Computed values

Rh2FeSn [I4/mmm]
functional: DFT (LDA)
lattice constant a: 4.032 angstrom
c-axis lattice parameter: 6.980 angstrom
measured: a = 4.15, c = 6.91 Å

sursassite Mn2Al3Si3O11(OH)3
functional: r²SCAN+U
lattice constant a: 8.650 angstrom
b lattice parameter: 5.753 angstrom
c-axis lattice parameter: 9.694 angstrom
β: 109.17 degrees